Crystal & Space group & System & Functional & Result & lab value \\
\hline
Mo & - & - & DFT (PBE) & DOS near E$_{F}$ (about ±0.2 eV) 0.627 states/eV per atom; average Fermi velocity 7.837 10⁵ m/s; Voigt–Reuss–Hill shear modulus 119.0 GPa; Hill Young's modulus E$_{H}$ 310.0 GPa; C$_{11}$ 463.5 GPa; C$_{12}$ 160.1 GPa & shear modulus = 120 GPa (bcc), Young's modulus = 320 GPa (bcc), C11 = 440.8 GPa (bcc, single crystal, 298 K), C12 = 176 GPa (bcc) \\
Tl$_{2}$TaNbO$_{6}$ (thallium tantalum niobium oxide) & P4/mmm & +2% [110] uniaxial strain & DFT (PBEsol) & lattice constant a 4.059 Å; unit cell dimension c 8.045 Å; mass density 9.757 g/cm³; average nearest-neighbor distance 2.182 Å; shortest O–neighbor distance in the first coordination shell 2.010 Å; maximum first-shell O–neighbour separation r$_{max}$ 2.030 Å & - \\
intermetallic MnFe$_{4}$Ni$_{11}$ & Cm & - & MACE-MPA-0 (machine-learned potential) & Voigt–Reuss–Hill shear modulus 94.20 GPa; Hill Young's modulus E$_{H}$ 242.7 GPa; VRH Poisson's ratio 0.288; aggregate compressional wave velocity V$_{P}$ 6.106 km/s; polycrystalline transverse sound velocity 3.331 km/s; θ$_{D}$ from the mean sound velocity 493.0 K & - \\
intermetallic PtRh$_{4}$Al$_{5}$ & P4/m & - & PET-OMat-S (machine-learned potential) & B$_{0}$ 187 GPa & - \\
ZrN (zirconium nitride) & P6$_{3}$/mmc & relaxed from the NiAs structure type & MACE-MPA-0 (machine-learned potential) & cell volume per atom 12.6 Å³/atom & ZrN (Fm-3m): volume = 11.99 Å³/atom (diffraction) \\
NbSbBr & P3m1 & under biaxial strain of +0.5% in the (0001) plane & vdW-DF-cx & cell volume per atom 24.0 Å³/atom & - \\
Ga$_{2}$AlN$_{2}$Sb & P3m1 & - & DFT (PBE) & mass density 5.183 g/cm³; average nearest-neighbor distance 2.075 Å; lattice constant a 3.158 Å; unit cell dimension c 11.73 Å; mean bond length between the N site and its 4 nearest neighbours 1.943 Å & - \\
BiNb$_{2}$PS$_{4}$ & P-3m1 & - & PET-OMAD-S (machine-learned potential) & frequency of the lowest Γ-point optical mode (negative values denote imaginary frequencies) 27.04 1/cm & - \\